At the revPBE+D3(BJ) level, ordered GaTe0.25Se0.75 (space group #156) (biaxially strained by +2.4% in the (0001) plane, cell otherwise fixed) shows a calculated bandgap of 0.15 eV.
At the PBEsol level, a sheet of TaW2S5Se shows a calculated bandgap of 0.00 eV.
According to PBE0, AlGa2ScO6 (space group #146) has a calculated bandgap of 6.68 eV.
At the HSE06 level, palladium disulfide (space group #205) (keeping the PdSe2 lattice) shows a calculated bandgap of 0.00 eV. In experiments on unstrained PdS2 (Pbca), the band gap is 0.7 eV.
At the PBE level, ordered Hf0.5Zr0.5O2 (space group #115) shows a calculated bandgap of 4.38 eV.
According to r2SCAN+D3(BJ), ordered Mg0.5Zn0.5O (space group #26) has a calculated bandgap of 2.70 eV. When Mg0.5Zn0.5O (alloy) is measured, the band gap is 4.5 eV (film, metastable solid solution).
At the PBEsol level, ZrHf2O6 (space group #71) (at a pressure of 9 GPa) shows a calculated bandgap of 3.59 eV.
At the r2SCAN+D3(BJ) level, γ-GaSe (space group R3m) (-1% biaxial strain in the (0001) plane) shows a calculated bandgap of 1.60 eV. Measurements on unstrained GaSe (R3m) find a band gap of 2.0 eV.
According to PBE0@PBE, cubic boron monoarsenide (space group #216) has a calculated bandgap of 2.45 eV. When it is measured, the band gap is 1.83 eV (zincblende, single crystal, UV-Vis transmission).
According to LDA, lanthanum scandium oxide (space group #156) has a calculated bandgap of 3.48 eV. Experimentally, LaScO3 (Pnma) has a band gap of 6.0 eV (onset of optical conductivity).
At the PBE level, Cd2AsCl (space group #156) (biaxially strained by +2% in the (0001) plane, cell otherwise fixed) shows a calculated bandgap of 0.00 eV.
At the HSE06 level, Ag5Li3O4 (space group #12) (keeping the In3Ag5O4 lattice) shows a calculated bandgap of 1.67 eV.
At the HSE06@PBE level, Na2Si2Se5 (space group Cmcm) (-1.5% biaxial strain in the (100) plane) shows a calculated bandgap of 3.44 eV.
At the PW91 level, Sn4AuGd2 (space group #115) (keeping the Gd2AuBi4 lattice) shows a calculated bandgap of 0.00 eV.
According to LDA, Tl4Ga4S3Se5 (space group P3m1) (+1% biaxial strain in the (0001) plane) has a calculated bandgap of 0.00 eV.
At the PBE level, Ti2ZrN3 (space group #69) shows a calculated bandgap of 0.00 eV.
At the r2SCAN level, V4CN3 (space group #156) (uniaxially strained by -0.75% along [11-20]) shows a calculated bandgap of 0.00 eV.
According to LDA, manganous sulfide (space group #166) has a calculated bandgap of 0.32 eV.
At the HSE06@PBE level, wurtzite CdSe (space group P63mc) shows a calculated bandgap of 1.29 eV. In experiments on CdSe (P63mc), the band gap is 1.74 eV (300 K).
At the PBEsol level, CdZnAl4O8 (space group F-43m) shows a calculated bandgap of 3.00 eV.
According to PBE, Zn5MgO6 (space group #156) ((0001) plane strained biaxially by +2%) has a calculated bandgap of 0.97 eV.
At the HSE06 level, alpha-cuprous tetrachloroaluminate (shear strain of +1.5% between the [001] and [110] directions) shows a calculated bandgap of 4.50 eV. In the lab, unstrained CuAlCl4 (P-42c) shows an optical gap of 4.39 eV (powder, diffuse reflectance).
At the WC level, Cu2GeP2Cl2 (space group #42) shows a calculated bandgap of 0.00 eV.
At the LDA level, Co7Mo3Nb3 (space group #160) (uniaxially strained by -2% along [0001]) shows a calculated bandgap of 0.00 eV.
At the HSE06@PBE level, lutetium orthoaluminate (space group #194) shows a calculated bandgap of 5.47 eV.
At the PBEsol level, B2 CoFe (space group Pm-3m) (-2.4% biaxial strain in the (001) plane) shows a calculated bandgap of 0.00 eV. In experiments on unstrained CoFe (phase not stated), the band gap is 0 eV (metallic, no gap).
At the LDA level, ordered MoSe0.5Te1.5 (space group #156) (-3% uniaxial deformation along [0001], cell otherwise fixed) shows a calculated bandgap of 0.23 eV.
At the r2SCAN level, Co3Fe (space group #25) shows a calculated bandgap of 0.00 eV.
At the HSE06 level, ordered KCl0.75Br0.25 (space group #166) ((0001) plane strained biaxially by +2%) shows a calculated bandgap of 5.92 eV.
At the GW (G₀W₀@PBE) level, ordered In0.5Ga0.5P (space group #115) shows a calculated bandgap of 1.38 eV. When In0.5Ga0.5P (alloy, F-43m) is measured, the band gap is 1.9 eV (295 K).
At the LDA level, SnSiC2 (space group P-4m2) shows a calculated bandgap of 1.15 eV.
At the HSE06@PBE level, ZrSi3O8 (space group Fmm2) shows a calculated bandgap of 6.51 eV.